DFT results

C49 titanium disilicide [No. 63]; r2SCAN meta-GGA; ΔVZP/V_static 0.69 % of volume; mean atomic volume Vat (T = 300 K) 14.32 Å3/atom; ρ(300 K) 4.02 g/cm³; static-lattice bulk modulus 130 GPa; bulk modulus (0 K) 127 GPa; bulk modulus (300 K) 125 GPa [expt.: density = 3.9 g/cm³ (C49); TiSi2 (Fddd): volume = 14.14 Å³/atom (diffraction), bulk modulus = 148.9 GPa (single crystal, Hill average of Nakamura's measured elastic constants)]
NiAs-type titanium monoantimonide [No. 194]; r2SCAN meta-GGA; ΔVZP/V_static 0.40 % of volume; mean atomic volume Vat (T = 300 K) 22.26 Å3/atom; ρ(300 K) 6.33 g/cm³; static-lattice bulk modulus 92 GPa; bulk modulus (0 K) 91 GPa; bulk modulus (300 K) 89 GPa [expt.: volume = 22.91 Å³/atom (diffraction)]
Fe5B3 [No. 140]; r2SCAN meta-GGA; ΔVZP/V_static 0.73 % of volume; mean atomic volume Vat (T = 300 K) 9.06 Å3/atom; ρ(300 K) 7.14 g/cm³; static-lattice bulk modulus 223 GPa; bulk modulus (0 K) 217 GPa; bulk modulus (300 K) 214 GPa
GeV4S8 [No. 216]; r2SCAN meta-GGA; ΔVZP/V_static 0.69 % of volume; mean atomic volume Vat (T = 300 K) 18.31 Å3/atom; ρ(300 K) 3.72 g/cm³; static-lattice bulk modulus 63 GPa; bulk modulus (0 K) 62 GPa; bulk modulus (300 K) 61 GPa [expt.: density = 3.932 g/cm³ (cubic, calculated from X-ray cell), bulk modulus = 105 GPa (give or take 4, at room temperature, by x-ray diffraction under pressure, on a powder)]
pyrochlore yttrium iridate; r2SCAN meta-GGA; ΔVZP/V_static 0.64 % of volume; mean atomic volume Vat (T = 300 K) 12.05 Å3/atom; ρ(300 K) 8.45 g/cm³; static-lattice bulk modulus 216 GPa; bulk modulus (0 K) 211 GPa; bulk modulus (300 K) 208 GPa
Ru [P63/mmc]; r2SCAN meta-GGA; ΔVZP/V_static 0.31 % of volume; mean atomic volume Vat (T = 300 K) 13.65 Å3/atom; ρ(300 K) 12.30 g/cm³; static-lattice bulk modulus 333 GPa; bulk modulus (0 K) 328 GPa; bulk modulus (300 K) 321 GPa [expt.: Ru (hcp, P63/mmc): density = 12.2 g/cm³ (293 K), bulk modulus = 320.8 GPa]
Ta3AlC2 MAX phase; r2SCAN meta-GGA; ΔVZP/V_static 0.48 % of volume; mean atomic volume Vat (T = 300 K) 13.31 Å3/atom; ρ(300 K) 12.35 g/cm³; static-lattice bulk modulus 236 GPa; bulk modulus (0 K) 232 GPa; bulk modulus (300 K) 229 GPa [expt.: volume = 13.18 Å³/atom (293 K, diffraction), density = 12.2 g/cm³ (theoretical density from lattice parameters)]
AlTiN2 [P4/mmm]; r2SCAN meta-GGA; ΔVZP/V_static 0.91 % of volume; mean atomic volume Vat (T = 300 K) 9.12 Å3/atom; ρ(300 K) 4.68 g/cm³; static-lattice bulk modulus 277 GPa; bulk modulus (0 K) 268 GPa; bulk modulus (300 K) 265 GPa
TiO [P-62m]; r²SCAN+U; ΔVZP/V_static 0.95 % of volume; mean atomic volume Vat (T = 300 K) 10.62 Å3/atom; ρ(300 K) 4.99 g/cm³; static-lattice bulk modulus 189 GPa; bulk modulus (0 K) 182 GPa; bulk modulus (300 K) 179 GPa [expt.: TiO (B1, Fm-3m): density = 4.98 g/cm³ (298 K); TiO (Fm-3m): volume = 9.89 Å³/atom (diffraction)]
HfGe2 (hafnium digermanide) [No. 63]; r2SCAN meta-GGA; ΔVZP/V_static 0.36 % of volume; mean atomic volume Vat (T = 300 K) 17.98 Å3/atom; ρ(300 K) 9.97 g/cm³; static-lattice bulk modulus 119 GPa; bulk modulus (0 K) 118 GPa; bulk modulus (300 K) 115 GPa [expt.: volume = 18.03 Å³/atom (diffraction)]
YPtAs [No. 194]; r2SCAN meta-GGA; ΔVZP/V_static 0.31 % of volume; mean atomic volume Vat (T = 300 K) 20.40 Å3/atom; ρ(300 K) 9.74 g/cm³; static-lattice bulk modulus 113 GPa; bulk modulus (0 K) 112 GPa; bulk modulus (300 K) 109 GPa
PdP3 (palladium triphosphide) [No. 204]; r2SCAN meta-GGA; ΔVZP/V_static 0.55 % of volume; mean atomic volume Vat (T = 300 K) 17.28 Å3/atom; ρ(300 K) 4.79 g/cm³; static-lattice bulk modulus 116 GPa; bulk modulus (0 K) 113 GPa; bulk modulus (300 K) 111 GPa [expt.: density = 5.787 g/cm³ (x-ray)]
Heusler Co2FeGe [No. 225]; r2SCAN meta-GGA; ΔVZP/V_static 0.49 % of volume; mean atomic volume Vat (T = 300 K) 11.72 Å3/atom; ρ(300 K) 8.73 g/cm³; static-lattice bulk modulus 209 GPa; bulk modulus (0 K) 205 GPa; bulk modulus (300 K) 200 GPa
Nb5Ge3 [I4/mcm]; r2SCAN meta-GGA; ΔVZP/V_static 0.32 % of volume; mean atomic volume Vat (T = 300 K) 16.80 Å3/atom; ρ(300 K) 8.43 g/cm³; static-lattice bulk modulus 188 GPa; bulk modulus (0 K) 186 GPa; bulk modulus (300 K) 183 GPa [expt.: density = 8.55 g/cm³ (W5Si3 type, X-ray density)]
Mg8Rh4B [Fd-3m]; r2SCAN meta-GGA; ΔVZP/V_static 0.58 % of volume; mean atomic volume Vat (T = 300 K) 17.45 Å3/atom; ρ(300 K) 4.52 g/cm³; static-lattice bulk modulus 82 GPa; bulk modulus (0 K) 80 GPa; bulk modulus (300 K) 78 GPa
CoRu3 [No. 187]; r2SCAN meta-GGA; ΔVZP/V_static 0.37 % of volume; mean atomic volume Vat (T = 300 K) 13.05 Å3/atom; ρ(300 K) 11.52 g/cm³; static-lattice bulk modulus 288 GPa; bulk modulus (0 K) 284 GPa; bulk modulus (300 K) 278 GPa
MnIr3 [No. 221]; r2SCAN meta-GGA; ΔVZP/V_static 0.27 % of volume; mean atomic volume Vat (T = 300 K) 14.04 Å3/atom; ρ(300 K) 18.67 g/cm³; static-lattice bulk modulus 284 GPa; bulk modulus (0 K) 281 GPa; bulk modulus (300 K) 274 GPa
TaRu3 [No. 187]; r2SCAN meta-GGA; ΔVZP/V_static 0.24 % of volume; mean atomic volume Vat (T = 300 K) 14.73 Å3/atom; ρ(300 K) 13.65 g/cm³; static-lattice bulk modulus 283 GPa; bulk modulus (0 K) 280 GPa; bulk modulus (300 K) 276 GPa